{"compound": "SrI2-type europium diiodide", "system": "(001) face, 8.1 Å film", "method": "DFT-PBEsol", "electron affinity χ [eV]": 2.16}
{"compound": "NbAu2", "space_group": "No. 63", "method": "r2SCAN+SOC", "calculated Eg [eV]": 0.00}
{"compound": "samarium(III) oxide", "space_group": "No. 164", "system": "(0001) face, 5.8 Å film", "method": "DFT-PBEsol", "density of states within about 0.2 eV of the Fermi energy [states/eV per atom]": 2.654, "degree of spin polarisation around EF [%]": 100, "maximum site-projected spin moment [μ_B]": 4.961}
{"compound": "Ag2Cu7", "space_group": "No. 148", "system": "(11-20) face, 6.8 Å film", "method": "DFT-PBEsol", "remark": "doubtful: the k-mesh, or the interpolation on it, may be too coarse", "electron work function [eV]": 4.57}
{"compound": "Mg2Ga", "space_group": "P-62m", "system": "Cd substituting for Mg (next to 6 Ga and 6 Mg), 1 in 24", "method": "WC", "density of states within about 0.4 eV of the Fermi energy [states/eV per atom]": 0.395}
{"compound": "Ba2MgAu6Si", "space_group": "No. 166", "system": "(11-20) face, 10.1 Å film", "method": "DFT (r2SCAN)", "specific surface energy [J/m²]": 0.66}
{"compound": "LN-type zinc metatitanate", "system": "Bi_{Ti} center, 1 in 8", "method": "r2SCAN+rVV10", "total spin moment ms of the cell [μ_B]": 1, "maximum site-projected spin moment [μ_B]": 0.142}
{"compound": "InGaN2", "space_group": "No. 160", "method": "WC", "calculated widest DOS gap near the Fermi level EF [eV]": 0.267, "calculated energy gap between occupied and unoccupied states [eV]": 0.267, "experimental value": "In0.5Ga0.5N (alloy, wurtzite, P63mc): band gap 1.75 eV (film, 295 K, optical absorption)"}
{"compound": "CsHg2GaSe4", "space_group": "No. 23", "system": "(001) face, 4.6 Å film", "method": "DFT (r2SCAN)", "calculated Eg [eV]": 2.59}
{"compound": "RhAg8", "space_group": "No. 139", "system": "(110) face, 12.0 Å film", "method": "LDA (VWN)", "remark": "doubtful: it includes the strain energy of another functional's geometry", "specific surface energy [J/m²]": 1.28}
{"compound": "IrAsTe", "space_group": "No. 29", "method": "r2SCAN+D3(BJ)", "V/N [Å³/atom]": 19.7}
{"compound": "hafnium disulphide", "space_group": "No. 36", "method": "HSE06+D3(BJ)", "calculated Eg [eV]": 1.92, "experimental value": "HfS2 (1T, CdI2-type, P-3m1): band gap 1.99 eV (300 K, optical absorption)"}
{"compound": "CaMn2NAs", "space_group": "No. 63", "system": "Mn_{As}⁰ center, 30-atom cell, from the pure elements", "method": "r2SCAN+rVV10", "formation enthalpy [eV]": 4.05}
{"compound": "Ta5Ti2C7", "space_group": "No. 166", "system": "Si_{C} center (site 1 of 4), 4.76% Si", "method": "r2SCAN+SOC", "density of states within about 0.4 eV of the Fermi energy [states/eV per atom]": 0.292}
{"compound": "Hf3C2", "space_group": "No. 166", "system": "(11-20) face, 8.2 Å film", "method": "DFT (r2SCAN)", "specific surface energy [J/m²]": 2.96}
{"compound": "Mo2S2SeTe", "space_group": "No. 160", "system": "Mo_{S}⁰ center (site 2 of 2), 24-atom cell, from the pure elements", "method": "rVV10", "formation enthalpy [eV]": 5.02}